First-principles data

Mo by MS2 -> volume 15.6 Å³/atom; vs observed: volume = 15.57 Å³/atom (diffraction)
LiMg2Zn (Fm-3m) by GGA-PBE -> calculated band gap 0.00 eV
Ag2CuAl (I-4m2) by r²SCAN+D3(BJ) -> density of states within about 0.2 eV of the Fermi level 0.298 states/eV per atom, mean Fermi velocity 10.71 10⁵ m/s
Sc2Cd3SnO8 (Cm) by LDA -> formation energy -2.30 eV/atom
BaSrMo2O6 (P4/mmm), -3.6% biaxial strain in the (001) plane by PET-OMat-S (machine-learned potential) -> energy relative to the unstrained cell 27.91 meV/atom, mean in-plane stress, positive in tension -10.86 GPa
BaPCl (Cc), biaxial ε_∥ = -2%, (001) plane by r²SCAN -> calculated band gap 0.98 eV
Cd4S3Se (C2/m) by r²SCAN -> volume 21.0 Å³/atom
rock-salt LaN by MACE-MPA-0 (machine-learned potential) -> volume 18.6 Å³/atom; vs observed: volume = 18.50 Å³/atom (diffraction)